Simulation summary

In experiments on Hg2SnSe4 (I-4), the volume is 27.55 Å³/atom (diffraction). According to r2SCAN+rVV10, Hg2SnSe4 in I-4 has an average volume per atom of 28.1 A^3/atom.